BaLi2Al (Cmcm) by DFT-LDA -> density of states N(E) averaged over approximately EF ± 0.2 eV 0.780 states/eV per atom
CuPtWTi (Pm) by r²SCAN -> density of states N(E) averaged over approximately EF ± 0.2 eV 0.594 states/eV per atom
Zn3Au2Ni3 (P-4m2), uniaxially strained by -0.75% along [001] by GGA-PBEsol -> density of states N(E) averaged over approximately EF ± 0.2 eV 0.387 states/eV per atom, strain energy Es 0.168 meV per atom, uniaxial tensile stress (negative in compression) -0.680 GPa
Y6Mg2N (Fm-3m), (001) plane strained biaxially by -2.4%, remaining dimensions unchanged by TASK -> density of states N(E) averaged over approximately EF ± 0.2 eV 0.505 states/eV per atom
Ir3Co3Cr2 (Fmmm), uniaxially strained by +2.25% along [100] by GGA-PBEsol (remark: doubtful) -> density of states N(E) averaged over approximately EF ± 0.2 eV 1.008 states/eV per atom, spin polarization ratio near the Fermi energy 26.12 %, highest spin moment of any atom 1.601 μ_B, strain energy Es 6.535 meV per atom, uniaxial tensile stress (negative in compression) 7.071 GPa
Hf2TiBi (Cmcm) by r²SCAN -> density of states N(E) averaged over approximately EF ± 0.2 eV 0.941 states/eV per atom
Bi4AuPd5 (Immm) by GGA-PBEsol -> density of states N(E) averaged over approximately EF ± 0.2 eV 0.453 states/eV per atom
NbMoCu3Al3 (Pmm2) by r²SCAN -> density of states N(E) averaged over approximately EF ± 0.2 eV 0.528 states/eV per atom
ordered Mg0.875Zn0.125 (P-6m2), uniaxially strained by +1% along [1-100], zero transverse strain by BEEF-vdW (remark: doubtful) -> density of states N(E) averaged over approximately EF ± 0.2 eV 0.341 states/eV per atom
Ni2PtFeMn2 (P3m1) by DFT-LDA -> density of states N(E) averaged over approximately EF ± 0.2 eV 1.213 states/eV per atom, spin polarization ratio near the Fermi energy -16.61 %, highest spin moment of any atom 3.239 μ_B
silver(II) fluoride (AgF2) (Immm), (010) in-plane biaxial strain of +4.5% by GGA-PBEsol -> density of states N(E) averaged over approximately EF ± 0.2 eV 0.738 states/eV per atom, mean carrier speed at the Fermi energy 1.882 10⁵ m/s
W2Nb3 (C2/m) by BEEF-vdW -> density of states N(E) averaged over approximately EF ± 0.2 eV 0.832 states/eV per atom
AlMn3Cr2 (P4/mmm), (100) in-plane biaxial strain of +0.75% by TM -> density of states N(E) averaged over approximately EF ± 0.2 eV 0.584 states/eV per atom, avg. in-plane stress (+ = tension) 4.544 GPa
IrNb3 (Pm-3n), (111) in-plane biaxial strain of -1.2% by vdW-DF2 -> density of states N(E) averaged over approximately EF ± 0.2 eV 0.736 states/eV per atom
Sn2Cu2Ca (C2/m) by r²SCAN -> density of states N(E) averaged over approximately EF ± 0.2 eV 0.345 states/eV per atom
UFeSn (P-62m) by GGA-PBEsol (remark: doubtful) -> density of states N(E) averaged over approximately EF ± 0.2 eV 1.487 states/eV per atom, spin polarization ratio near the Fermi energy 78.36 %, highest spin moment of any atom 1.538 μ_B
Nb5Ge (P-62m) by GGA-PBEsol -> density of states N(E) averaged over approximately EF ± 0.2 eV 0.916 states/eV per atom
Ni7Ag2 (P-62m), on the lattice of Ni7Cu2 by GGA-PBEsol -> density of states N(E) averaged over approximately EF ± 0.2 eV 1.593 states/eV per atom, spin polarization ratio near the Fermi energy -76.48 %, Voigt–Reuss–Hill shear modulus 48.98 GPa, VRH-averaged elastic modulus E 139.8 GPa, elastic stiffness coefficient c11 419.7 GPa, elastic stiffness coefficient c12 335.1 GPa
VBBiO (P4/nmm) by r²SCAN -> density of states N(E) averaged over approximately EF ± 0.2 eV 0.341 states/eV per atom, spin polarization ratio near the Fermi energy 17.56 %, highest spin moment of any atom 1.880 μ_B
Zn3Al4Ga (R-3m), +3.6% shear strain between [1-100] and [11-20] by GGA-PBEsol -> density of states N(E) averaged over approximately EF ± 0.2 eV 0.344 states/eV per atom, strain energy Es 1.021 meV per atom, τ 0.640 GPa
Ni6MnMo (P-6m2) by GGA-PBEsol -> density of states N(E) averaged over approximately EF ± 0.2 eV 0.919 states/eV per atom, spin polarization ratio near the Fermi energy 14.97 %, highest spin moment of any atom 3.274 μ_B
PbLu3C (Pm-3m), at the lattice parameters of Lu3SnC by DFT-LDA -> density of states N(E) averaged over approximately EF ± 0.2 eV 0.388 states/eV per atom
L12 GaFe3, uniaxially strained by -2.25% along [111] by WC -> density of states N(E) averaged over approximately EF ± 0.2 eV 0.599 states/eV per atom, mean carrier speed at the Fermi energy 2.541 10⁵ m/s, spin polarization ratio near the Fermi energy 6.63 %, highest spin moment of any atom 2.232 μ_B, magnetocrystalline anisotropy energy (positive for an easy axis) -0.018 meV per atom, Ku -0.248 MJ/m³; vs lab value: unstrained GaFe3 (Fm-3m): ordered moment = 2.5 μB (for Fe)
1T-niobium disulfide by LDA+SOC -> density of states N(E) averaged over approximately EF ± 0.2 eV 0.572 states/eV per atom
hexagonal close-packed ruthenium by HSE -> density of states N(E) averaged over approximately EF ± 0.2 eV 0.577 states/eV per atom, mean carrier speed at the Fermi energy 9.344 10⁵ m/s
Mo2ZrSe4Te2 (Cm), (010) in-plane biaxial strain of +3% by r²SCAN -> density of states N(E) averaged over approximately EF ± 0.2 eV 0.416 states/eV per atom
LuInSn2 (P4/nmm) by r2SCAN+rVV10+SOC -> density of states N(E) averaged over approximately EF ± 0.2 eV 0.384 states/eV per atom
CuAl8 (I4/mmm) by mTASK -> density of states N(E) averaged over approximately EF ± 0.2 eV 0.280 states/eV per atom
Cu2CdSnSeTe3 (Cm), -1% uniaxial strain along [100] by DFT-LDA -> density of states N(E) averaged over approximately EF ± 0.2 eV 0.074 states/eV per atom
In4C3 (R-3m) by WC -> density of states N(E) averaged over approximately EF ± 0.2 eV 0.054 states/eV per atom
Cu2MgF6 (P-31m) by r²SCAN -> density of states N(E) averaged over approximately EF ± 0.2 eV 1.021 states/eV per atom, spin polarization ratio near the Fermi energy -100 %, highest spin moment of any atom 0.774 μ_B
palladium ditelluride (PdTe2) (P-3m1), under +1.5% shear between [0001] and [1-100] by OFR2 -> density of states N(E) averaged over approximately EF ± 0.2 eV 0.493 states/eV per atom, mean carrier speed at the Fermi energy 6.128 10⁵ m/s, strain energy Es 0.361 meV per atom, τ 0.304 GPa